At the r2SCAN+rVV10 level, triclinic Cs<sub>3</sub>(O<sub>2</sub>)<sub>2</sub> (P-1) shows a volume of 24 Å³/atom.
At the HSE06 level, α-Y<sub>2</sub>TiO<sub>5</sub> shows a volume of 13 Å³/atom.
At the r2SCAN level, Ta4AlC3 (P63/mmc) shows a volume of 13 Å³/atom. In the lab, it shows a volume of 12.64 Å³/atom (293 K, diffraction).
According to r2SCAN, rhombohedral ScInTe<sub>2</sub> (R-3m) has a volume of 31 Å³/atom.
At the r2SCAN level, monoclinic TlAg<sub>11</sub>V<sub>12</sub>F<sub>72</sub> (C2/m) shows a volume of 14 Å³/atom.
According to r2SCAN, trigonal Ge<sub>2</sub>Sb<sub>2</sub>S<sub>5</sub> (P-3m1) has a volume of 24 Å³/atom.
According to HSE06, tetragonal LiAlTe<sub>2</sub> (I-42d) has a volume of 30 Å³/atom.
According to r2SCAN, orthorhombic AgCd<sub>2</sub>InS<sub>4</sub> (Pmn2<sub>1</sub>) has a volume of 25 Å³/atom.
At the r2SCAN level, tetragonal MnNi<sub>14</sub>Al (P4/mmm) shows a volume of 11 Å³/atom.
At the r2SCAN level, C40 TaSi2 (P6222) shows a volume of 14 Å³/atom. In experiments on it, the volume is 14.47 Å³/atom (diffraction).
According to r2SCAN+rVV10, BaGaAlSe4 (P4/nbm) has a volume of 29 Å³/atom.
At the r2SCAN level, monoclinic Ca<sub>3</sub>MoO<sub>6</sub> (P2<sub>1</sub>/c) shows a volume of 13 Å³/atom.
According to r2SCAN, hexagonal CuAuSn (P6<sub>3</sub>/mmc) has a volume of 18 Å³/atom.
At the r2SCAN+U level, trigonal CeMnTeO<sub>6</sub> (P-31c) shows a volume of 13 Å³/atom.
According to r2SCAN+rVV10, In2GeSe4 (C2/m) has a volume of 25 Å³/atom.
At the r2SCAN+rVV10 level, YAg2In (Fm-3m) shows a volume of 21 Å³/atom. Experimentally, YAg2In (Fm-3m) has a volume of 20.66 Å³/atom (diffraction).
According to r2SCAN+rVV10, monoclinic NiSbS<sub>3</sub> (C2/m) has a volume of 20 Å³/atom.
At the r2SCAN+rVV10 level, SrNdCuS3 (Pnma) shows a volume of 23 Å³/atom.
According to HSE06, monoclinic Gd<sub>2</sub>ZrO<sub>5</sub> (P2<sub>1</sub>/c) has a volume of 14 Å³/atom.
According to r2SCAN+rVV10, triclinic Bi<sub>3</sub>AsS<sub>6</sub> (P-1) (NSP calculation) has a volume of 26 Å³/atom.
At the r2SCANh level, rhombohedral PbZn<sub>15</sub>Ge<sub>16</sub>O<sub>48</sub> (R3) shows a volume of 10 Å³/atom.
At the r2SCAN+rVV10 level, rhombohedral PbBi<sub>2</sub>Po<sub>2</sub>S<sub>2</sub> (R-3m) shows a volume of 31 Å³/atom.
According to r2SCAN+rVV10, triclinic In<sub>24</sub>RhAs<sub>7</sub>Se<sub>48</sub> (P1) has a volume of 27 Å³/atom.
According to r2SCAN, monoclinic Er<sub>2</sub>Ni<sub>5</sub>B<sub>4</sub> (C2/m) has a volume of 12 Å³/atom.
According to r2SCAN, tetragonal K<sub>7</sub>Au<sub>3</sub>O<sub>2</sub> (I4/mmm) has a volume of 30 Å³/atom.
According to r2SCAN+rVV10, tetragonal Sr<sub>5</sub>Bi<sub>2</sub>O<sub>2</sub> (P4/mmm) has a volume of 29 Å³/atom.
According to r2SCAN+U+rVV10, K2CuF4 (Cmce) has a volume of 15 Å³/atom. In the lab, it shows a volume of 15.85 Å³/atom (diffraction).
According to r2SCAN+U+rVV10, triclinic Ca<sub>4</sub>MgFe<sub>8</sub>O<sub>17</sub> (P1) has a volume of 12 Å³/atom.
At the r2SCAN level, rhombohedral TlMo<sub>6</sub>Se<sub>8</sub> (R-3) shows a volume of 22 Å³/atom.
At the r2SCAN level, tetragonal Ba<sub>4</sub>ZrTi<sub>3</sub>O<sub>12</sub> (I4mm) shows a volume of 13 Å³/atom.
At the r2SCAN level, BaThPd2P2 (P-3m1) shows a volume of 22 Å³/atom.
According to r2SCAN, cubic Sc<sub>32</sub>N<sub>31</sub> (Pm-3m) (NSP calculation) has a volume of 12 Å³/atom.